First-principles data

Ge5Si9C2 (Pmm2), Ga substituting for Ge (next to 1 C), 1 in 20
functional: r²SCAN
a-axis length: 3.697 Å
length of lattice vector b: 14.95 Å
lattice parameter c: 5.279 Å
average distance from the dopant atom to the nearest neighboring atom: 2.038 Å
relative change in volume per atom: -0.094 %

O$_{6}$PbSr$_{2}$Zr (P2$_{1}$/c), La$_{Zr}$, substituted fraction x = 1/4
functional: r²SCAN
a-axis length: 5.877 Å
length of lattice vector b: 5.990 Å
lattice parameter c: 10.23 Å
avg. dopant–NN distance (6 neighbors): 2.314 Å
relative change in volume per atom: 3.316 %

F$_{3}$K$_{3}$MoO$_{3}$ (R3), Ta$_{Mo}$, 14.3% Ta doping
functional: HSE
a-axis length: 6.260 Å
lattice parameter c: 15.52 Å
avg. dopant–NN distance (3 neighbors): 1.860 Å
relative change in volume per atom: 0.516 %

RhPd (P3m1)
functional: r²SCAN
a-axis length: 2.724 Å
lattice parameter c: 8.922 Å
theoretical density: 12.12 g/cc
mean nearest-neighbour distance: 2.678 Å
shortest interatomic distance d$_{min}$: 2.632 Å

ordered PtS$_{1.5}$Se$_{0.5}$, two-dimensional (2D) nanosheet
functional: r²SCAN
a-axis length: 3.577 Å
length of lattice vector b: 6.196 Å
thickness between the outermost atoms: 2.633 Å

Au$_{4}$Sb$_{11}$Se$_{12}$Si (Cm)
functional: GGA-PBEsol
a-axis length: 22.54 Å
length of lattice vector b: 7.831 Å
lattice parameter c: 8.019 Å

BaSrTa2O7 (Immm)
functional: r²SCAN
a-axis length: 3.993 Å
length of lattice vector b: 7.838 Å
lattice parameter c: 20.30 Å
experimental value: a = 3.994, b = 7.843, c = 20.161 Å (diffraction, on the paper's own axes)

Cr$_{2}$NZn (Cmcm)
functional: r²SCAN
a-axis length: 2.742 Å
length of lattice vector b: 4.739 Å
lattice parameter c: 13.03 Å
theoretical density: 7.196 g/cc
mean nearest-neighbour distance: 2.115 Å
average distance between Cr and its 3 nearest neighbours: 1.932 Å